DFT results

With PBEsol, we obtain for Ge1 Pb2 S3 (space group P-3m1) (-2.4% (0001) biaxial strain) a strain normal to the (0001) plane of 2.356 %.
Calculations on O8 Ti1 Zr3 (space group Amm2) with PBEsol (remark: doubtful: it includes the strain energy of another functional's geometry) yield an energy of formation of -3.38 eV per atom.
Calculations on FeNiSi2 (space group P21) with MACE-MPA-0 (machine-learned potential) yield a volume of 10.7 Å³ per atom.
With RPBE, we obtain for Ta2S5 (space group Cmmm) a theoretical band gap of 0.00 eV.
Calculations on O6 Si2 Ti1 (space group C222) with rigid-ion Morse (force field) yield a volume of 15.5 Å³ per atom.
With PET-OMat-S (machine-learned potential), we obtain for Mo1 Zn7 (space group Fm-3m) an energy of formation of -0.01 eV per atom.
With LDA, we obtain for Co1 Cu1 Ni1 Sn1 (space group F-43m) (remark: doubtful: it includes the strain energy of another functional's geometry) an energy of formation of 0.06 eV per atom.
Calculations on ThBi (space group Pm-3m) with r2SCAN+D3(BJ)-ATM yield a volume of 30.2 Å³ per atom.
With rSCAN, we obtain for Mg1 O2 Zn1 (space group P3m1) (-1.5% (0001) biaxial strain) an energy relative to the unstrained cell of 3.952 meV/atom and a mean in-plane stress, positive in tension of -3.454 GPa.
Measurements on PbFCl (P4/nmm) find a volume of 20.31 Å³/atom (diffraction). With r2SCAN, we obtain for matlockite (PbFCl) a volume of 20.0 Å³ per atom.
With PET-MAD-S 1.6+D3(BJ) (machine-learned potential), we obtain for Br1 Cl1 Li2 (space group Fd-3m) an energy relative to the P4/mmm order of -6.809 meV/atom.
With PBEsol, we obtain for Ta2PbSi (space group Pmn21) (remark: doubtful: it includes the strain energy of another functional's geometry) an energy of formation of 0.33 eV per atom.
Calculations on Sr2SnS4 (space group Ama2) (+2.4% biaxial strain in the (010) plane, other dimensions held) with HSE06@PBE yield a theoretical band gap of 3.41 eV.
Calculations on In1 O3 Sc1 (space group Cm) with SevenNet-l3i5+D3(BJ) (machine-learned potential) yield an energy of formation of -2.55 eV per atom.
Calculations on Ta5Cr3Al2C6 (space group P3m1) with PBE yield a spin polarisation near the Fermi level of 39.66 % and a largest spin moment on one atom of 1.803 μB.
With PBE, we obtain for K2Mg2SbBi (space group P4mm) (remark: doubtful) a hole mass (harmonic mean over directions) of 0.234 m_e.